{"compound": "tetragonal potassium chlorostannate", "method": "SCAN", "calculated band gap E_g [eV]": 3.2}
{"compound": "MgIn2TiO6", "space_group": "P4/mmm", "method": "DFT-HSE06", "calculated band gap E_g [eV]": 0.0}
{"compound": "KTiOSe", "space_group": "Pmm2", "method": "DFT-r2SCAN", "largest local spin magnetic moment μ_spin [μB]": 0.886}
{"compound": "WN2 (tungsten dinitride)", "space_group": "P6_3/mmc", "method": "DFT-PBE", "V/N [A^3/atom]": 10, "measured": "WN2 (R-3m): volume 13.18 Å³/atom (diffraction)"}
{"compound": "CsKGe2Br6", "space_group": "Pm", "system": "uniaxially strained by -1% along [100]", "method": "DFT-PBEsol", "remark": "doubtful", "harmonic mean of the directional hole effective masses [m₀]": 1.925}
{"compound": "HfTiSi4", "space_group": "Amm2", "system": "-1.5% [001] uniaxial strain, lateral dimensions fixed", "method": "DFT-PBE", "remark": "doubtful: the average over energy may be far from the value at the Fermi level itself, and can even change the other way", "mean density of states in a window of roughly ±0.2 eV centred on E_F [states/eV per atom]": 0.240}
{"compound": "La2Au4AgPb", "space_group": "R-3m", "method": "DFT-PBE", "V/N [A^3/atom]": 24}
{"compound": "Sr2ZnWO6 (strontium zinc tungstate)", "space_group": "P2_1/c", "system": "(001) in-plane biaxial strain of +1.5%, no out-of-plane cell relaxation", "method": "PET-OMat-S (machine-learned potential)", "strain energy [meV atom⁻¹]": 4.819, "avg. in-plane stress (+ = tension) [GPa]": 3.764}
{"compound": "Na4H3F", "space_group": "Pm-3m", "method": "DFT-PBEsol", "lattice parameter a [Å]": 4.746, "ρ [g/cc]": 1.771, "mean nearest-neighbour (NN) spacing [Å]": 2.373, "minimum first-shell coordination distance d_min of H [Å]": 2.373, "longest H–X distance (X = first-shell neighbor) [Å]": 2.373}
{"compound": "AlGa2N3", "space_group": "Imm2", "system": "+1% equibiaxial strain in (001)", "method": "PET-OMat-S (machine-learned potential)", "remark": "without LO-TO splitting", "highest phonon wavenumber at q = 0 (without LO–TO splitting) [1/cm]": 675}
{"compound": "HfZrTi2O8", "space_group": "Pm", "system": "uniaxially strained by +2% along [001]", "method": "MACE-MPA-0+D3(BJ) (machine-learned potential)", "strain energy [meV atom⁻¹]": 1.024, "stress along the uniaxial loading direction (positive for tension) [GPa]": 0.880}
{"compound": "ZB indium monophosphide", "system": "(001) in-plane biaxial strain of +2.4%, no out-of-plane cell relaxation", "method": "SevenNet-l3i5+D3(BJ) (machine-learned potential)", "remark": "without LO-TO splitting", "highest phonon wavenumber at q = 0 (without LO–TO splitting) [1/cm]": 328, "measured": "unstrained InP (zinc blende, F-43m): highest zone-centre phonon 305 cm⁻¹ (single crystal, 300 K, Raman scattering)"}
{"compound": "HfZrO4", "space_group": "P-4m2", "system": "+3% uniaxial strain along [110]", "method": "SCAN", "electron effective mass [m₀]": 0.85}
{"compound": "Li3Fe3PdO8", "space_group": "R-3m", "system": "+1.6% equibiaxial strain in (0001)", "method": "DFT-r2SCAN", "relative change in the (0001) interplanar spacing [%]": -1.049}
{"compound": "Al3AsSb2", "space_group": "Imm2", "method": "DFT-r2SCAN", "electron effective mass [m₀]": 0.36}
{"compound": "Pd2Se3S", "space_group": "P2_1", "system": "uniaxially strained by -0.5% along [010]", "method": "DFT (LDA)", "calculated band gap E_g [eV]": 0.0}